First-principles data

According to PET-OMat-S (machine-learned potential), a N dopant on a S site (site 2 of 2) in Zn3S2Se [P-4m2] (1 in 16) has a substitution energy of 2.50 eV.
At the HISS level, a Mo dopant on a Hg site in stannite-type Cu2HgSnTe4 (1 in 4) (remark: doubtful: the moment doesn't fit the electron count, so bands are partly filled on this k-mesh) shows a theoretical HOMO-LUMO energy gap ΔEHL of 0.000 eV, a net spin magnetisation per cell of 2.25 μB and a maximum atom-resolved spin moment of 2.078 μB.
At the rVV10 level, Hf substituting for Te (6-fold site) in Te4O9 [R-3] (1 in 16) shows a theoretical largest energy gap near the Fermi level of 1.831 eV and a theoretical HOMO-LUMO energy gap ΔEHL of 0.000 eV.
At the r2SCAN level, Bi substituting for Ta in Ta2Co [I4/mcm] (1 in 16) shows a substitution energy of 1.88 eV.
According to r2SCAN+D3(BJ)-ATM, a free-standing 2D crystal of ZrPtSSe3 [Pm] (1 layer) has an E_form of -0.91 eV atom⁻¹.
According to MACE-MPA-0 (machine-learned potential), Sr3CaS4(110) [P4/mmm] (8.8 Å film) has a surface energy per unit area of 0.40 J/m².
According to SCAN+rVV10, an Ag dopant on a Sc site (15-fold site) in Sc5Ge3 [P6_3/mcm] (1 in 20) (remark: doubtful: it includes the strain energy of another functional's geometry) has a substitution energy of 1.86 eV.
At the PET-OMat-S (machine-learned potential) level, a neutral Ba vacancy (13-fold site) in Ba7Al4Ge9 [Fmm2] (40-atom cell, from the pure elements) shows a formation enthalpy of 2.00 eV.
At the mBEEF level, a neutral Ag-on-Pd antisite in ZrPdAg [P63/mmc] (36-atom cell, from the pure elements) (remark: doubtful: it includes the strain energy of another functional's geometry) shows a formation enthalpy of 1.38 eV.
At the OFR2 level, a vanadium dopant on a Ta site in trirutile-type nickel tantalate (1 in 8) shows a net spin magnetisation per cell of 8 μB and a maximum atom-resolved spin moment of 1.595 μB.
According to r2SCAN, a Hf dopant on a Ti site in TiCoNiGa [F-43m] (1 in 8) has a density of states within about 0.4 eV of the Fermi energy of 0.312 states/eV per atom, an electron spin polarization in an energy window around EF of 31.96 %, a net spin magnetisation per cell of 15.95 μB and a maximum atom-resolved spin moment of 1.448 μB.
At the PBEsol level, a Ta dopant on a Ti site in Ti2NbMn3 [P4/mmm] (1 in 8) shows a density of states within about 0.4 eV of the Fermi energy of 0.887 states/eV per atom, an electron spin polarization in an energy window around EF of -13.83 %, a net spin magnetisation per cell of 2.256 μB and a maximum atom-resolved spin moment of 0.416 μB.
At the HSE06+D3(BJ) level, ZrW2MoSe3S5 [Pm] (remark: doubtful: it includes the strain energy of another functional's geometry) shows a ZrW2MoS8–ZrW2MoSe8 mixing energy (Pmm2 endmembers as reference) of 8.989 meV/atom.
At the MEAM (force field) level, the (100) surface of Pt4Cu [I4/m] (9.1 Å film) shows a surface energy per unit area of 2.33 J/m².
At the r2SCANh level, Zn2Sn2As3Sb [P1] shows a theoretical band gap of 0.59 eV.
According to r2SCAN, NaLi2Au3C6 [R32] has a volume of 17.9 Å3/atom.
According to r2SCAN, Sc3AlN4 [P-43m] has a B0 of 160 GPa.
At the MS-PBEl level, Mg2Pd5Au5 [C2/m] (remark: doubtful: it includes the strain energy of another functional's geometry) shows an E_form of -0.41 eV atom⁻¹.
According to HSE06, a Hf dopant on a Zr site in Tl2PbZrSe4 [C2/c] (1 in 4) has a theoretical largest energy gap near the Fermi level of 1.164 eV and a theoretical HOMO-LUMO energy gap ΔEHL of 1.164 eV.
According to r2SCAN, barium orthogermanate(001) [I4/mmm] (12.9 Å film) has a conduction band minimum below the vacuum level of 0.55 eV.
At the PBEsol level, a neutral Ca interstitial in Ca2VMnO7 [Cm] (33-atom cell) shows a net spin magnetisation per cell of 8 μB and a maximum atom-resolved spin moment of 2.173 μB.
According to PET-OMAD-S (machine-learned potential), Mg2CdZn2Te5 [I-4m2] has an elastic tensor component C44 of 20.37 GPa, a Poisson's ratio from the Hill-averaged bulk and shear moduli of 0.328, a polycrystalline P-wave velocity of 3.513 km/s, an aggregate shear-wave velocity VS of 1.778 km/s and a Debye temperature from elastic constants of 188.3 K.
According to vdW-DF2, a P dopant on a S site (site 3 of 3) in La3NiAlS7 [P6_3] (1 in 28) (remark: not the ground state) has a net spin magnetisation per cell of 8.998 μB and a maximum atom-resolved spin moment of 1.211 μB.
At the HSE06 level, a neutral Pb interstitial in PbCd5S2Se4 [Cm] (36-atom cell, from the pure elements) shows a formation enthalpy of 2.01 eV.
Measurements on YbTaO4 (P2/c) find a volume of 11.96 Å³/atom (diffraction). At the PBEsol level, ytterbium tantalate [P2/c] shows a volume of 11.6 Å3/atom.
According to SevenNet-0 (machine-learned potential), a neutral Ga vacancy in YRu2Ga2B [P4/mmm] (24-atom cell, from the pure elements) has a formation enthalpy of 2.04 eV.
According to MS-B86bl, neutral antisite Bi on the Hf sublattice (site 1 of 2) in Hf4SnC2Bi [P-6m2] (32-atom cell) has a density of states within about 0.4 eV of the Fermi energy of 0.392 states/eV per atom.
According to HSE06, a (10-10) surface slab of SrLa2Cu6 (about 13 Å thick ({11-20} on the underlying hexagonal axes), with Ni for the outermost Cu) has a density of states within about 0.2 eV of the Fermi energy of 0.312 states/eV per atom.
At the HSE06+D3 level, a sheet of Zr3TiS8 [R-3m] (3 layers) shows a theoretical band gap of 1.41 eV.
According to r2SCAN, neutral antisite Cu on the Al sublattice in CuZn2Al [I4/mmm] (36-atom cell) has a mean outward relaxation of the nearest neighbours around the defect of -0.032 Å and a maximum host-atom displacement of 0.055 Å.
According to HSE06+D3(BJ), a neutral Sn vacancy (site 1 of 2) in Zr2Sn3S10 [P-3m1] (45-atom cell) has a theoretical largest energy gap near the Fermi level of 0.656 eV and a theoretical HOMO-LUMO energy gap ΔEHL of 0.656 eV.
According to r2SCAN+rVV10, a neutral Br vacancy (3-fold site) in Sc2Br2Cl [C2/m] (30-atom cell, from the pure elements) has a formation enthalpy of 4.11 eV.